crystal	space group	system	experiment	theory	remark	volume per atom [Å³/atom]
Ba2 Ni1 O6 Sb1	Fm-3m	-	-	DFT-HSE06	-	13
Al1 Cu2 Ti1	P4/mmm	-	Al1 Cu2 Ti1 (Fm-3m): volume = 13.66 Å³/atom (diffraction)	vdW-DF3-opt1	-	13
Ta3MoSiP3	Amm2	-	-	DFT-PBEsol	-	15
Ba4 Cu1 Zn1	P4/mmm	-	-	HSE03+SOC	-	43
C5 Mo2 Si2 Ti1	P3m1	-	-	vdW-DF3-opt2	-	12
Pt5 Sb1 Zr1	P4/mmm	-	-	DFT-HSE06	-	18
Bi1 N1 Y2	P4/nmm	under biaxial strain of +2% in the (110) plane	-	AM05	-	24
Hg6 S5 Se1	Pmm2	-	-	DFT-HSE06	-	27
Cs2NaFeCl6 double perovskite	Fm-3m	-	volume = 27.64 Å³/atom (300 K, diffraction)	B1WC	-	27
ZrS (zirconium monosulfide)	P4/nmm	under biaxial strain of +1.6% in the (110) plane	unstrained ZrS (P4/nmm): volume = 19.88 Å³/atom (diffraction)	TM	-	18
BaMgGa3	I-4m2	-	-	OFR2	-	23
SeF4 (selenium tetrafluoride)	P21	-	-	rVV10	doubtful	16